Computed values

TlNiO₃ in No. 146 by r²SCAN → maximum on-site magnetic moment 1.42 μB, net magnetization 0.00 T, energy of the lowest non-ferromagnetic order relative to the ferromagnetic state -7 meV per magnetic atom
PON in No. 76 by r²SCAN → net spin moment 0.00 μB per atom
Ca₃Ir₂ in No. 213 by r²SCAN → maximum on-site magnetic moment 0.45 μB, net magnetization 0.09 T, magnitude of the spin polarisation P at the Fermi energy 35 %, energy of the lowest non-ferromagnetic order relative to the ferromagnetic state 6 meV per magnetic atom
WCr6Pt in Pm-3, no spin by r²SCAN → crystal density 11.38 g/cm^3, atomisation energy per atom 4.02 eV atom⁻¹, electronic density of states at the Fermi level N(EF) 0.92 per eV per atom
Rb₂MoO₃(SeO₃) in No. 62 by r2SCAN+U → atomic volume 17.5 Å3/atom; vs experiment: volume = 17.39 Å³/atom (diffraction)
K3TaTe4 in R3c by PBE → crystal density 4.11 g/cm^3, atomisation energy per atom 3.34 eV atom⁻¹
Mo₂N₂ICl₅ in No. 2 by HSE06 → calculated minimum vertical gap between the valence and conduction bands 1.73 eV
trirutile-type LiCoFeF₆ in No. 102 by r2SCAN+U (remark: the magnetic order is undecided) → maximum on-site magnetic moment 4.09 μB, net magnetization 0.00 T, energy of the lowest non-ferromagnetic order relative to the ferromagnetic state -32 meV per magnetic atom
LiLaBi₂ in No. 129 by PBE → crystal density 8.18 g/cm^3, ΔE vs. competing phases -20 meV atom⁻¹, atomisation energy per atom 3.49 eV atom⁻¹, electronic density of states at the Fermi level N(EF) 0.38 per eV per atom
Na₄EuSi₂Te₆ in No. 5 by PBE → maximum on-site magnetic moment 6.86 μB, net magnetization 0.20 T, energy of the lowest non-ferromagnetic order relative to the ferromagnetic state 0.0 meV per magnetic atom
CsMoCl₄ in No. 127 by r2SCAN+rVV10 → net spin moment 0.00 μB per atom
CoPO₄ in No. 20 by r2SCAN+U → calculated minimum vertical gap between the valence and conduction bands 1.53 eV
Ca2Pt2SnSi in P21 by r²SCAN → formation energy from the elements -0.94 eV atom⁻¹
Cs₃W₂Br₉ in No. 160 by r2SCAN+rVV10 → net spin moment 0.00 μB per atom
Cs₃YH₆ in No. 14 by PBE → calculated band gap 2.64 eV
MnTiF6 in R-3 by PBE → crystal density 2.85 g/cm^3, ΔE vs. competing phases -67 meV atom⁻¹, atomisation energy per atom 5.06 eV atom⁻¹; vs experiment: MnTiF6 (VF3 type, R-3c): density = 3.09 g/cm³ (powder, X-ray density)
Rb₂HfS₃ in No. 12 by PBE → net spin moment 0.00 μB per atom
RaVO₃ in No. 194 by r2SCAN+U → crystal density 7.42 g/cm^3, ΔE vs. competing phases 111 meV atom⁻¹
YPaPt2 in Pmmn by PBEsol → net spin moment 0.00 μB per atom
CoO₂ in No. 166 by r2SCAN+U+rVV10 → formation energy from the elements -0.81 eV atom⁻¹
YbPd2Al3 in P6/mmm by PBE → net spin moment 0.00 μB per atom
Cu3TaSe2S2 in P-4m2 by PBE → net spin moment 0.00 μB per atom
Sm3Y3MoTe2 in P-62m by a learned potential, on a structure that the potential relaxed and DFT didn't → volume after relaxation with a machine-learning interatomic potential instead of DFT 28.19 Å3/atom, MLIP formation energy (MLIP-relaxed structure, no DFT relaxation) -0.700 eV atom⁻¹, MLIP energy above competing phases (MLIP-relaxed structure, no DFT relaxation) 155 meV atom⁻¹
W₂ReB₂C in No. 65 by BEEF-vdW → atomic volume 10.5 Å3/atom